We ran GGA-PBE on the (010) facet of CuSc (#63) (4.9 Å film) and found that its work function Φ is 3.48 eV.
As measured, Co (Fm-3m) has a C12 of 160 GPa (298 K), a C44 of 92 GPa (298 K), a Poisson's ratio of 0.337 (β (fcc), 298 K) and a Debye temperature of 410 K (cubic). As measured, Co (P63/mmc) has a longitudinal speed of sound of 5.88 km/s (293 K) and a transverse speed of sound of 3.1 km/s (293 K). We ran DFT-LDA on cobalt (Co) (#225) and found that its C12 is 221.5 GPa, its C44 is 171.8 GPa, its Voigt-Reuss-Hill Poisson ratio ν_VRH is 0.303, its vL (polycrystal) is 6.692 km s⁻¹, its polycrystalline transverse sound velocity is 3.556 km s⁻¹ and its θD from the mean sound velocity is 547.6 K.
When the (100) facet of ordered AgBr₀.₅I₀.₅ (#12) (6.4 Å film) is calculated with PET-OMat-S (machine-learned potential) (remark: doubtful: the cells may differ in a second way, such as a distortion that only some of them made, so their differences needn't come from the stated change), the surface energy σ is 0.06 J m⁻².
When bulk SnO2 (phase not stated) is measured, the band gap is 3.6 eV (macroscopic bulk). We ran HSE06@PBE on the (0001) facet of stannic oxide (SnO₂) (#152) (12.8 Å film) and found that its computed energy band gap is 2.98 eV.
We ran HSE on the (112̄0) facet of ordered Cd₀.₅Hg₀.₅Te (#156) (9.2 Å film) and found that its IP is 5.70 eV.
We ran PET-OMat-S (machine-learned potential) on the (001) facet of Co₂Ni₃ (#71) (12.2 Å film) and found that its surface energy σ is 2.64 J m⁻².
When the (100) facet of NaZnP (#129) (10.0 Å film) is calculated with PBE+D3, the surface energy σ is 0.95 J m⁻².
We ran HSE06@PBE on the (112̄0) facet of CdZn₂Se₃ (#156) (4.2 Å film) and found that its computed Eg (direct) is 3.053 eV.